First-principles data

When ordered Ga0.5Al0.5N (Pmmn) (strained +3% in shear between [010] and [001]) is calculated with r2SCAN (remark: without LO-TO splitting), the highest zone-center phonon is 706 cm-1. When unstrained CaO (Fm-3m) is measured, the highest zone-centre phonon is 295 cm⁻¹ (infrared dielectric response). We ran r2SCAN on rock-salt quicklime (Fm-3m) (-2% biaxial strain parallel to (111)) (remark: without LO-TO splitting) and found that its highest zone-center phonon is 315 cm-1. We ran PBEsol on ZnAu3 (I4/mmm) (remark: without LO-TO splitting) and found that its highest zone-center phonon is 149 cm-1. We ran PBEsol on Fe2CaSiP (I4mm) (remark: without LO-TO splitting) and found that its highest zone-center phonon is 424 cm-1. We ran r2SCAN on NaGeH (P21/m) (on the lattice of NaSnH) (remark: doubtful; without LO-TO splitting) and found that its highest zone-center phonon is 1641 cm-1. When ZnCuNiMg (F-43m) (P = 10 GPa) is calculated with LDA (remark: without LO-TO splitting), the highest zone-center phonon is 372 cm-1. We ran HSE06 on Ti6IrBi (Pm-3) (+0.5% biaxial strain in the (001) plane) (remark: without LO-TO splitting) and found that its highest zone-center phonon is 345 cm-1. We ran PBEsol on CaAl2GaSi (I4mm) (on the lattice of BaAl2GaSi) (remark: without LO-TO splitting) and found that its highest zone-center phonon is 312 cm-1. We ran HSE06 on Ga2AuLa (R-3m) (remark: without LO-TO splitting) and found that its highest zone-center phonon is 180 cm-1. When ordered In0.4Al0.6As0.6P0.4 (R3m) is calculated with r2SCAN+D4 (remark: without LO-TO splitting), the highest zone-center phonon is 455 cm-1. When MgBa2F6 (I4/mmm) is calculated with PBEsol (remark: without LO-TO splitting), the highest zone-center phonon is 534 cm-1. When Lu3YSb2Te2 (Cm) is calculated with r2SCAN (remark: without LO-TO splitting), the highest zone-center phonon is 171 cm-1. We ran PET-OMAD-S (machine-learned potential) on Zn3AuLa (I4mm) (remark: without LO-TO splitting) and found that its highest zone-center phonon is 187 cm-1. When AuPd (Pmma) is calculated with r2SCAN (remark: without LO-TO splitting), the highest zone-center phonon is 183 cm-1. When CoCu (Amm2) is calculated with PBEsol (remark: without LO-TO splitting), the highest zone-center phonon is 287 cm-1. When CuBOSe (Cc) (P = 1.5 GPa) is calculated with PBEsol (remark: without LO-TO splitting), the highest zone-center phonon is 1140 cm-1.